DFT results

We ran r2SCAN on Sc₂CuAg (P4/mmm) and found that its ε2^inter(0.5 eV) is 93, its ε2^inter(0.75 eV) is 32, its ε2^inter(1 eV) is 12, its ε2^inter(1.25 eV) is 8.9, its ε2^inter(1.5 eV) is 7.5 and its ε2^inter(2 eV) is 6.9.

We ran r²SCAN+U+rVV10 on Na3Mn2Br8 (C2/m) and found that its V/N is 27.1 Å³ per atom.

When Y₄SnSb₃ (Pm3̄m) is calculated with r²SCAN+rVV10, the Y 4d PDOS at EF (states/eV/Y atom) is 0.24, the Sn 5s PDOS at EF (states/eV/Sn atom) is 0.006, the Sn 5p PDOS at EF (states/eV/Sn atom) is 0.82, the Sb 5s PDOS at EF (states/eV/Sb atom) is 0.003 and the Sb 5p PDOS at EF (states/eV/Sb atom) is 0.15.

We ran r2SCAN on La₆Ge₃S₁₄ (P3) and found that its electron effective mass is 1.00 mₑ.

We ran r²SCAN+rVV10 on Sc₅SnBi₄ (I4/m) and found that its total DOS at the Fermi energy calculated with SOC is 0.24 per eV per atom.

When C₅H₁₁N₃S (P2₁/c) is calculated with r²SCAN+rVV10 shifted to the HSE06 gap, the long-wavelength refractive index is 1.76, the optical permittivity ε_opt is 3.11, the refractive index at a wavelength of 589 nm is 1.81, the static electronic birefringence is 0.338, the birefringence (λ = 589 nm) is 0.397 and the Abbe value is 21.

We ran r²SCAN+U+rVV10 on CH10Cl3MnNO2 (P21/c) and found that its energy above the ground-state hull is 24 meV per atom and its mass density is 1.94 g/cm³.

We ran r2SCAN on InAlTeO₆ (P3̄1c) and found that its tellurium 5s occupation number per atom is 0.7, its mean energy of the filled tellurium 5s states measured from the valence band edge is -9.11 eV, its tellurium 5p occupation number per atom is 1.3, its mean energy of the filled tellurium 5p states measured from the valence band edge is -5.10 eV, its oxygen 2p occupation number per atom is 5.0 and its mean energy of the filled oxygen 2p states measured from the valence band edge is -2.35 eV.

When LuFe₂O₄ (P1) is calculated with r²SCAN+U, the avg. Bader charge (Lu) is 2.21 e, the avg. Bader charge (Fe) is 1.65 e and the avg. Bader charge (O) is -1.38 e.

When NiPd₆Cu (C2/m) is calculated with r2SCAN, the d ln M/d ln V is 0.36 and the incompressibility K is 176 GPa.

We ran r²SCAN shifted to the HSE06 gap on MgTi₂O₂(PO₄)₂ (Fdd2) and found that its index of refraction along a at a wavelength of 589 nm is 1.96, its index of refraction for b-polarized light (589 nm) is 1.82 and its refractive index nc at 589 nm is 1.94.

We ran r2SCAN on KSmP₂S₆ (P2₁) and found that its elastic stiffness constant C11 is 47.5 GPa, its elastic stiffness constant C12 is 16.9 GPa, its elastic stiffness constant C13 is 13.1 GPa, its elastic stiffness constant C22 is 43.4 GPa, its elastic stiffness constant C23 is 15.0 GPa and its elastic stiffness constant C33 is 28.4 GPa.

When Ba3SrRe2N6 (P-3m1) is calculated with r2SCAN, the avg. Bader charge (Ba) is 1.50 e, the avg. Bader charge (Sr) is 1.57 e, the avg. Bader charge (Re) is 1.36 e and the avg. Bader charge (N) is -1.46 e.

We ran r²SCAN+rVV10 on Rb₂GdErS₄ (P3̄m1) and found that its energy separation to the next valence band of the same spin is 0.00 eV.

We ran r²SCAN+rVV10 on KPbSnBr₆ (P3̄1c) and found that its electric field gradient Vzz at K is 0.128 ×10²¹ V/m², its EFG asymmetry (K) is 0.00, its K NQCC (absolute value) is 0.186 MHz, its highest NQR transition frequency for K is 0.093 MHz, its electric field gradient Vzz at Pb is 3.94 ×10²¹ V/m² and its EFG asymmetry (Pb) is 0.00.

When AmTa₂O₇ (C2/m) is calculated with r2SCAN, the avg. Bader charge (Am) is 2.43 e, the avg. Bader charge (Ta) is 3.04 e and the avg. Bader charge (O) is -1.22 e.

We ran r2SCAN on Cu2FeGeS4 (I-4) and found that its highest spin moment in any atom-centred sphere is 3.19 μ_B. When Cu2FeGeS4 (I-42m) is measured, the ordered moment is 3.5 μB (for Fe, give or take 0.3, at 4.2 K, by neutron diffraction, on a powder).

When C10H10N2O3 (P-1) is calculated with r²SCAN+rVV10 shifted to the HSE06 gap, the index of refraction at 24° to the b-axis for a wavelength of 589 nm is 1.55, the refractive index at 589 nm at 38° to the c axis is 2.14 and the 589 nm refractive index along an indicatrix axis inclined at 44° to a is 2.24.

We ran r2SCAN on Sc₅Ir₄Cu (P4/mmm) and found that its λ_dip (reflectance) is 400 nm and its dip reflectance is 30 %.

We ran r2SCAN on Ir₃Zn₄ (P6₃/m) and found that its iridium 5d occupation number per atom is 8.3, its occupied Ir 5d band center relative to the Fermi level is -2.66 eV, its zinc 3d occupation number per atom is 10 and its occupied Zn 3d band center relative to the Fermi level is -7.27 eV.

When Ti3PN2 (P63/mmc) is calculated with r2SCAN, the incompressibility is 230 GPa.

We ran r²SCAN+rVV10 on AlPS₄ (aluminium thiophosphate) (C2/m) and found that its mh* (13° from a*) is 0.74 mₑ, its effective mass of holes in the b direction is 1.6 mₑ and its effective mass of holes at 13° to the c-axis is 3.9 mₑ.

When Fe2Cu2Al3 (Cmmm) is calculated with r2SCAN, the formation energy per atom is -0.20 eV atom⁻¹.

When YPtGa₃ (I4mm) is calculated with r2SCAN, the elastic stiffness constant C11 is 142 GPa, the elastic stiffness constant C12 is 65.8 GPa, the elastic stiffness constant C13 is 96.4 GPa, the elastic stiffness constant C33 is 163 GPa, the elastic stiffness constant C44 is 32.8 GPa and the elastic stiffness constant C66 is 42.7 GPa.